Calculated properties

Calculations on Co3Ru7 [C2/m] with r²SCAN yield a mean density of states in a window of roughly ±0.2 eV centred on EF of 1.019 states/eV per atom.
Calculations on Sr2YO3 [P-3m1] (P-3m1-ordered, unlike-pair fraction 17%) with WC yield a mean density of states in a window of roughly ±0.4 eV centred on EF of 0.196 states/eV per atom.
Calculations on BaMgAg2As2O8 [P-3] with N12-SX yield a calculated minimum direct band gap of 3.995 eV.
With PET-OMat-S (machine-learned potential), we obtain for Fe6In2N [P4/mmm] a softest optical mode frequency at q = 0 (negative if unstable) of 92.49 1/cm.
Calculations on TcPdO4 [P2_1/c] with PBEsol+DMFT yield a largest lasting magnetic moment of any d shell in the paramagnetic regime of 0.580 Bohr magnetons, a maximum equal-time d-shell moment of 1.803 Bohr magnetons and a quasiparticle mass enhancement of 1.531.
With HSE06, we obtain for Ti6RhPd [Pm-3] (remark: doubtful: the average over energy may be far from the value at the Fermi level itself, and can even change the other way) a mean density of states in a window of roughly ±0.2 eV centred on EF of 1.016 states/eV per atom.
Calculations on Sc3AsSeS [Imm2] with HSE06 (remark: doubtful: it includes the strain energy of another functional's geometry) yield an E_form of -1.82 eV per atom.
Calculations on K2NiF4-type Ca2GeO4 [I4/mmm] (+1.5% biaxial strain in the (100) plane) with SCAN yield an average volume per atom of 12.0 A^3/atom. Experimentally, unstrained Ca2GeO4 (Pnma) has a volume of 14.46 Å³/atom (295 K, diffraction).
With PET-OMat-S (machine-learned potential), we obtain for BaPtHgGa2 [I-4m2] a softest optical mode frequency at q = 0 (negative if unstable) of 14.22 1/cm.
With r²SCAN, we obtain for VIrSi [P-62m] a mean density of states in a window of roughly ±0.2 eV centred on EF of 0.366 states/eV per atom, a spin polarization ratio near the Fermi energy of 2.54 % and a maximum atom-resolved spin moment of 1.633 Bohr magnetons.
Calculations on W3Co2Cu3 [P-62m] with MACE-MPA-0 (machine-learned potential) (remark: without LO-TO splitting) yield a highest phonon wavenumber at q = 0 (without LO–TO splitting) of 216 1/cm.
With vdW-DF2, we obtain for SnZnSe2 [P3m1] an average volume per atom of 32.0 A^3/atom.
With HSE06+D3, we obtain for ZrAs2O6F2 [P-3m1] (+2.4% strain along [0001], no Poisson relaxation) a mean nearest-neighbour distance of 1.700 Å, a minimum distance from As to its nearest neighbors of 1.654 Å and a d_max from As to its first coordination shell of 1.705 Å.
Calculations on Sc2IrNi2Pt [C2/c] with PBEsol yield a polycrystalline longitudinal sound velocity of 5.178 km s⁻¹, a polycrystalline shear wave velocity of 2.681 km s⁻¹ and an elastic Debye temperature θD of 363.1 K.
Calculations on CdZn3O4 [P-4m2] (-2.25% biaxial strain in the (001) plane, other dimensions held) with r²SCAN yield an optical transition energy (median) of 5.613 eV, an E(ε) − E(0) of 12.24 meV per atom and a ⟨σ∥⟩ (tension positive) of -6.935 GPa.
With SCAN, we obtain for CsRbAgBi [Amm2] a directionally averaged hole effective mass (harmonic mean) of 2.149 mₑ and an energy difference ΔE with respect to the P21/m phase of 9.53 meV per atom.